First-principles data

| Formula | Symmetry | Case | Method | Remark | Highest phonon wavenumber at q = 0 (without LO–TO splitting) [cm-1] | lab value |
|---|---|---|---|---|---|---|
| NbSiGeC | R3m, no. 160 | - | PET-OMAD-S (machine-learned potential) | without LO-TO splitting | 663 | - |
| ordered Hf₀.₅Zr₀.₅N | P4mm, no. 99 | - | PET-MAD-S 1.6 (machine-learned potential) | without LO-TO splitting | 506 | - |
| beta-ZrPt | - | - | DFT (PBE) | without LO-TO splitting | 117 | - |
| CdGeBr₆ | R3, no. 146 | - | PET-OMAD-S+D3(BJ) (machine-learned potential) | without LO-TO splitting | 230 | - |
| MgZn₂S₃ | Imm2, no. 44 | - | DFT (LDA) | without LO-TO splitting | 373 | - |
| GaInB2As4 | P4/mmm | - | PET-OMAD-S (machine-learned potential) | without LO-TO splitting | 283 | - |
| zinc-blende GaSb | F4̄3m, no. 216 | [111] axis strained uniaxially by -1.5% | PET-OMAD-S (machine-learned potential) | without LO-TO splitting | 219 | unstrained GaSb (zinc blende, F-43m): highest zone-centre phonon = 225.6 cm⁻¹ (Raman scattering) |
| SrCd₂Sb₂ | P3̄m1, no. 164 | - | SevenNet-l3i5 (machine-learned potential) | without LO-TO splitting | 114 | - |
| Bi₂Te₃ | R3̄m, no. 166 | +1.6% biaxial strain parallel to (0001) | DFT (LDA) | without LO-TO splitting | 137 | unstrained Bi2Te3 (tetradymite, R-3m): highest zone-centre phonon = 134 cm⁻¹ (Raman spectroscopy) |
| Mo₅Co₃Pt₂ | P4/mmm, no. 123 | - | MACE-MPA-0 (machine-learned potential) | without LO-TO splitting | 219 | - |
| Pb2BiNbO6 | P4/mmm | - | DFT (PBEsol) | without LO-TO splitting | 703 | - |
| Hg4SSe3 | P3m1 | - | PET-MAD-S 1.6 (machine-learned potential) | without LO-TO splitting | 239 | - |
| Tl₃PBr₆ | Fm3̄m, no. 225 | - | SevenNet-0 (machine-learned potential) | without LO-TO splitting | 218 | - |
| GaTa | Cmmm, no. 65 | uniaxial ε_[010] = +3%, ε_⊥ = 0 | MACE-MPA-0 (machine-learned potential) | without LO-TO splitting | 189 | - |
| YAlO₃ | R32, no. 155 | [11̄00] axis strained uniaxially by -1.2% | DFT (r2SCAN) | without LO-TO splitting | 720 | - |
| L10 NiFe | - | applied [110]–[001] shear of +5.4% | CHGNet 0.3.0 (machine-learned potential) | without LO-TO splitting | 186 | - |